Calculations on MgZn5O6 (space group R3) (+2% biaxial strain in the (0001) plane) with GGA-PBE yield a cell volume per atom of 13 Å³ per atom. Calculations on Co$_{3}$PdSi$_{4}$ (space group R3) with PET-OMat-S (machine-learned potential) yield a formation enthalpy of -0.5 eV/atom. With LDA, we obtain for GaCu$_{2}$Zn (space group P4/mmm) (constrained to the NiCu$_{2}$Zn lattice) (remark: without LO-TO splitting) a highest-frequency Γ mode without LO–TO splitting of 321 cm-1. With r2SCAN+D3(BJ), we obtain for a sheet of In2SeS (remark: doubtful) a conduction band minimum below the vacuum level of 4.4 eV. With PBE+D3(BJ), we obtain for a 2D form of gallium(II) sulfide (constrained to the GaSe lattice) a computed E$_{gap}$ of 1.5 eV. With GGA-PBEsol, we obtain for PbSnPSb (space group R3m) a computed E$_{gap}$ of 0.0 eV. With GGA-PBE, we obtain for tellurium (space group C2/m) (remark: doubtful: the k-mesh, or the interpolation on it, may be too coarse) a DOS within ~0.2 eV of E$_{F}$ of 0.295 states/eV per atom. With GGA-PBE, we obtain for Li$_{2}$GaAlGe$_{2}$ (space group R3m) (shear strain of +3.6% between the [11$\bar{2}$0] and [0001] directions) a computed E$_{gap}$ of 0.0 eV. With rVV10, we obtain for OsIrSe4 (space group P2/m) (at 1 GPa) a cell volume per atom of 21 Å³ per atom. Calculations on lead zirconate (space group P4mm) with HSE yield a computed smallest direct gap of 3.745 eV. In the lab, PbS0.5Se0.5 (alloy, Fm-3m) shows a band gap of 0.33 eV (300 K). With HSE, we obtain for Pb2SSe (space group Pmm2) (remark: doubtful: the step to a band edge, which was taken from another method's bands, may not hold here) a computed E$_{gap}$ of 1.0 eV. Calculations on Fe$_{2}$RhCo (space group P4/mmm) with r²SCAN yield a DOS within ~0.2 eV of E$_{F}$ of 0.467 states/eV per atom, an average electron speed at the Fermi level of 4.231 10⁵ m/s, a spin polarisation near the Fermi level of -48.59 % and a largest local magnetic moment (spin contribution) of 3.336 μB. Calculations on AgCuCd (space group Imma) (-0.75% [001] uniaxial strain) with GGA-PBEsol yield a cell volume per atom of 16 Å³ per atom. Experimentally, MgRh (Pm-3m) has a volume of 14.88 Å³/atom (diffraction). With PET-MAD-S 1.6 (machine-learned potential), we obtain for CsCl-type MgRh (space group Pm$\bar{3}$m) a cell volume per atom of 15 Å³ per atom. Calculations on Ga$_{7}$AlP$_{2}$As$_{6}$ (space group R3) ((0001) plane strained biaxially by +2.4%, remaining dimensions unchanged) with GFN1-xTB (tight binding) yield an energy difference ΔE with respect to the unstrained lattice of 10.54 meV per atom and a half-trace of the in-plane stress tensor (compression negative) of 3.086 GPa. With EAM (force field), we obtain for Co$_{2}$Cu (space group I4/mcm) (remark: without LO-TO splitting) a highest-frequency Γ mode without LO–TO splitting of 391 cm-1. Calculations on Pb$_{2}$ZrSnO$_{6}$ (space group P4mm) with GGA-PBE yield a D$_{calc}$ of 8.187 g/cm3, an average nearest-neighbor distance ⟨d$_{NN}$⟩ of 2.164 angstrom, an a-axis length of 4.172 angstrom, a c-axis length of 8.393 angstrom and a mean distance between the Sn site and its first-shell neighbors of 2.009 angstrom. Calculations on Sc$_{2}$AlGaO$_{6}$ (space group R3) ((0001) plane strained biaxially by +3.6%, remaining dimensions unchanged) with GGA-PBE yield an orientationally averaged effective hole mass (harmonic average) of 0.943 m_e, an energy difference ΔE with respect to the unstrained lattice of 36.86 meV per atom and a half-trace of the in-plane stress tensor (compression negative) of 14.88 GPa. With GGA-PBE, we obtain for HfTiSi$_{4}$ (space group F222) (P = 2.5 GPa) an a-axis length of 4.909 angstrom, a b of 8.396 angstrom, a c-axis length of 8.737 angstrom, a D$_{calc}$ of 6.247 g/cm3 and an average nearest-neighbor distance ⟨d$_{NN}$⟩ of 2.585 angstrom. Calculations on Cu$_{2}$MnN$_{2}$ (space group P$\bar{3}$m1) with SevenNet-l3i5 (machine-learned potential) (remark: doubtful: it relaxed to a cell whose proportions differ from the given one's by over 8%) yield a modulus of rigidity (Hill average) of 19.40 GPa, a Hill-averaged Young's modulus of 56.50 GPa, an elastic stiffness c11 of 281.6 GPa, an elastic stiffness c12 of 189.8 GPa, an elastic stiffness c13 of 193.8 GPa and an elastic stiffness c33 of 237.3 GPa. Calculations on InGa$_{5}$N$_{6}$ (space group Cm) (+1% [001] uniaxial strain) with r²SCAN yield a cell volume per atom of 12 Å³ per atom. Measurements on Sn3N4 (γ, spinel, Fd-3m) find a density of 7.42 g/cm³. With GGA-PBEsol, we obtain for beta-tin nitride a D$_{calc}$ of 5.897 g/cm3, an average nearest-neighbor distance ⟨d$_{NN}$⟩ of 2.030 angstrom, an a-axis length of 8.832 angstrom, a c-axis length of 3.436 angstrom and a Sn-site bond length averaged over the 4 nearest neighbours of 2.040 angstrom. With GGA-PBE, we obtain for W$_{3}$SnSSe$_{7}$ (space group P3m1) (-0.8% biaxial strain parallel to (0001)) a computed E$_{gap}$ of 0.0 eV. With GGA-PBE, we obtain for In$_{2}$GaAs$_{3}$ (space group P3m1) a cell volume per atom of 28 Å³ per atom. With rev-vdW-DF2, we obtain for PbGe$_{2}$SnTe$_{5}$ (space group P3m1) (P = 0.5 GPa) (remark: doubtful) a DOS within ~0.2 eV of E$_{F}$ of 0.497 states/eV per atom. With GGA-PBEsol, we obtain for CdZnS$_{2}$ (space group P3m1) an electron band mass of 0.14 m_e. With PBEsol+D3(BJ), we obtain for InPS$_{4}$ (space group I$\bar{4}$) (P = 3 GPa) an electron band mass of 0.35 m_e. Calculations on W$_{2}$MoSi$_{6}$ (space group C222) with LDA yield a maximum first-shell Si–neighbour separation r$_{max}$ of 2.662 angstrom. With GGA-PBE, we obtain for FePt$_{2}$Ni$_{9}$ (space group P4/mmm) (+2% [001] uniaxial strain) an a-axis length of 3.596 angstrom, a c-axis length of 11.05 angstrom, a D$_{calc}$ of 11.32 g/cm3, an average nearest-neighbor distance ⟨d$_{NN}$⟩ of 2.525 angstrom, a distance from nickel to the closest atom in its first coordination shell of 2.506 angstrom and a maximum first-shell Ni–neighbour separation r$_{max}$ of 2.635 angstrom. Calculations on CaZnGeSe$_{3}$ (space group P$\bar{6}$) with PET-OMat-S (machine-learned potential) (remark: without LO-TO splitting) yield a highest-frequency Γ mode without LO–TO splitting of 174 cm-1. Calculations on HfWO4 (space group P4/mmm) with AM05 (remark: without LO-TO splitting) yield a highest-frequency Γ mode without LO–TO splitting of 640 cm-1. With GGA-PBEsol, we obtain for Nb$_{5}$N$_{6}$ (space group P6$_{3}$/mcm) (+1.5% biaxial strain parallel to (0001)) a DOS within ~0.4 eV of E$_{F}$ of 0.320 states/eV per atom, an energy difference ΔE with respect to the unstrained lattice of 8.707 meV per atom and a half-trace of the in-plane stress tensor (compression negative) of 8.461 GPa.